DFT results

At the PBE+D3(BJ) level, W₂SSe₃ (P3̄m1) (P-3m1 order with 20% unlike pairs) shows an average volume per atom of 19.2 A^3/atom. According to MACE-MPA-0 (machine-learned potential), GdYO₂ (R3m) (+1% biaxial strain in the (0001) plane) has an average volume per atom of 19.5 A^3/atom. At the PET-OMat-S (machine-learned potential) level, MgGeN₂ (magnesium germanium nitride) (P3m1) shows a shear modulus (VRH average) of 71.47 GPa, a VRH-averaged elastic modulus E of 180.2 GPa, a second-order elastic constant C11 of 229.3 GPa, a second-order elastic constant C12 of 89.67 GPa, a second-order elastic constant C13 of 51.40 GPa and a second-order elastic constant C33 of 285.5 GPa. At the PBE+D3(BJ) level, CuGaAsCl (I212121) shows a computed smallest direct gap of 0.340 eV. According to revPBE, NaMgAs (P4/nmm) (+0.75% uniaxial strain along [001]) has an average volume per atom of 24.5 A^3/atom. Experimentally, unstrained NaMgAs (P4/nmm) has a volume of 23.18 Å³/atom (diffraction). At the DFT-LDA level, MnZnSe₂ (C2/m) (-1% biaxial strain in the (001) plane) shows a largest atomic spin magnetic moment of 4.446 Bohr magnetons. According to PBE+D3(BJ), SbVBi2I2 (P-6m2) has a formation energy per atom of 0.09 eV per atom. According to DFT (PBE), Zr3TiO8 (I-42m) (+1% biaxial strain in the (001) plane) has a lattice parameter a of 5.121 angstrom, a c-axis lattice parameter of 10.49 angstrom, a density of 5.425 g/cm^3, a ⟨d_NN⟩ of 1.999 angstrom, a distance from oxygen to the closest atom in its first coordination shell of 1.865 angstrom and a maximum first-shell bond length around oxygen of 2.232 angstrom. At the r2SCAN meta-GGA level, Ga₂AlN₃ (P6₃mc) shows an electron effective mass of 0.22 m0. According to PET-MAD-S 1.6 (machine-learned potential), Pt6InBi (P4/mmm) has an incompressibility of 177 GPa. According to GFN1-xTB (tight binding), GeSi₅N₈ (Pm) (+0.8% uniaxial strain along [100]) has a computed smallest direct gap of 4.044 eV. According to optB88-vdW, CrFeAs2 (P-3m1) (remark: doubtful: it includes the strain energy of another functional's geometry) has a formation energy per atom of -0.13 eV per atom. According to PET-OMat-S (machine-learned potential), Sn₂STe (P4/mmm) has a formation energy per atom of -0.28 eV per atom. At the MACE-MPA-0 (machine-learned potential) level, Ti₃V₂CN₄ (R3̄m) (+2.4% uniaxial strain along [11-20], other dimensions held) shows a strain energy E_s of 6.163 meV/atom and an axial stress under uniaxial loading (tensile positive) of 8.612 GPa. At the DFT (PBEsol) level, MoRu (P6̄m2) shows a DOS within ~0.2 eV of E_F of 0.891 states/eV per atom and an average Fermi velocity of 5.115 10⁵ m/s. According to DFT (PBE), InScN2 (P-4m2) (on the lattice of InGaN2) (remark: without LO-TO splitting) has a highest optical phonon frequency at Γ of 658 cm⁻¹.